First-principles data

Cu3Au-type MnPt₃; r2SCAN; net moment: 1.15 μB per atom [experiment: saturation moment per atom = 1.03 μB (Cu3Au type, 77 K)]
corundum-type Ti2O3 (space group R-3c); r2SCAN; volume: 10.3 Å³ per atom [experiment: volume = 10.44 Å³/atom (diffraction)]
wurtzite InN (space group P6₃mc, hexagonal), (101̄0) surface, 12.3 Å thick film; PBEsol; ionization potential: 5.19 eV
GeSSe, neutral Se-on-S antisite defect in a sheet, 48-site supercell, all Δμ = 0 relative to the elemental phases; PET-MAD-S 1.6 (machine-learned potential); defect formation energy: 0.16 eV
YAlO₃ (space group R3̄c, rhombohedral), (112̄0) surface, 5.3 Å thick film; RPBE (remark: doubtful: it includes the strain energy of another functional's geometry); surface energy: 1.07 J/m²
HfZrGe2 (space group Pmmn), (100) surface, 6.0 Å film; optB88-vdW; work function: 4.22 eV
NbW (space group Cmmm, orthorhombic), (100) surface, 9.6 Å thick film; PET-MAD-S 1.6 (machine-learned potential); surface energy: 3.31 J/m²
Ta₂Si₃C₅ (space group Cm, monoclinic), N substituting for C (site 2 of 5), sublattice concentration 1/15; PBE; lattice constant a: 5.508 Å; lattice constant b: 3.180 Å; lattice constant c: 13.77 Å; mean distance from the doped site to its 4 nearest neighbours: 1.995 Å; change in volume per atom: -0.738 %